Computed values

r2SCAN+rVV10 predicts that ordered Mg$_{0.6}$Hg$_{0.4}$Se (152) (Imm2) has a γ$_{surf}$ of 0.49 J/m2.

DFT (r2SCAN) gives Fe15RuP64 (C2) an average volume per atom of 14.2 Å^3/atom.

DFT (r2SCAN) gives LaNi$_{5}$Si$_{2}$ (Immm) an average volume per atom of 13.9 Å^3/atom.

DFT (r2SCAN) predicts that the (11-2) surface of HfNb5C4 (C2/m) has a workfunction of 3.83 eV.

DFT (r2SCAN) gives a bromine interstitial in cubic perovskite SrTaO$_{3}$ (remark: with the framework broken) a binding energy (BE) of one additional Br atom of -2.41 eV.

RPBE predicts that the (112) surface of ThSi2-type YSi2 (I41/amd) (slab: large) has a RPBE-calculated adsorption energy E$_{ads}$ for OH of -0.58 eV.

G0W0@r2SCAN predicts that low clinoenstatite MgSiO$_{3}$ (start: r²SCAN) has a smallest direct quasiparticle gap from G0W0 on top of r2SCAN of 8.43 eV and a r2SCAN-based G0W0 direct–fundamental gap difference of 0.00 eV. As measured, MgSiO3 (enstatite, Pbca) has a band gap of 8.8 eV (300 K, normal-incidence specular reflectance).

r2SCANh gives ZrTe$_{7}$Se$_{8}$O$_{32}$ (P1) a calculated bandgap energy of 4.21 eV.

r2SCAN+rVV10 predicts that the (10-11) surface of AlSiCN (P3m1) (remark: may be polar) has a γ$_{surf}$ of 3.48 J/m2.

hybrid DFT (HSE06) predicts that PbSc2Se4 (Pnma) has a calculated bandgap energy of 1.98 eV.

DFT (r2SCAN) gives alpha-Pa (110) a γ$_{surf}$ of 1.46 J/m2.

r2SCAN+rVV10 gives Pd$_{3}$Se$_{2}$ (10$\bar{1}$1) (R32) a workfunction of 4.91 eV.

DFT (r2SCAN) predicts that SrO$_{2}$ (Immm) has a magnetic moment of 0.00 μ_B/atom.

DFT (r2SCAN) gives Fe$_{8}$Co (R$\bar{3}$) a ⟨γ⟩_Wulff of 2.61 J/m2, a Wulff shape flatness of 1, a crystal elongation from the Wulff construction of 1.01, a sphericity (Wulff construction) of 0.97 and an energy of formation for a particle 5 nanometres in size of 0.177 eV per atom.

DFT (r2SCAN) predicts that CaMgSi (210) (Pnma) has a γ$_{surf}$ of 0.94 J/m2.

hybrid DFT (HSE06) gives LaC$_{2}$BrO$_{6}$ (C2/c) a calculated bandgap energy of 4.95 eV.

DFT (r2SCAN) gives the (001) surface of ZrTi4C5 (I4/m) an adsorption energy of intact H$_{2}$ (r²SCAN) of -0.14 eV.

an estimate of Ce³⁺'s light (PBEsol ΔSCF and a learned potential's force constants, scaled to measurement) gives SrAl2S4 (Cccm) an estimated Ce³⁺ 5d–4f photoluminescence (PL) energy of 3.11 eV.

hybrid DFT (HSE06) predicts that GaAsSe (Pnma) has a calculated bandgap energy of 1.70 eV.

r2SCAN+rVV10 predicts that CuGa$_{2}$AsTe$_{2}$ (I$\bar{4}$m2) has a G of 33 GPa and a Young modulus of 84 GPa.

DFT (r2SCAN) gives Ba$_{2}$Zn(PO$_{4}$)$_{2}$ (P2$_{1}$/c) a ΔH$_{f}$ of -2.82 eV per atom.

r2SCAN+U, scaled to measurement gives perovskite KMgF$_{3}$ a photoluminescence (PL) emission energy of divalent manganese from r2SCAN with a Hubbard U correction of 2.07 eV.

DFT (r2SCAN) predicts that DyBeGe (P$\bar{6}$m2) (remark: 4f moments left out) has a magnetic moment of 0.00 μ_B/atom.

the RPA on parting layers (on PBEsol's orbitals, with r2SCAN+rVV10's spacing and relaxation) predicts that InSbTe$_{3}$ (R3m) has an exfoliation energy in the random phase approximation of 18.2 meV/Å^2.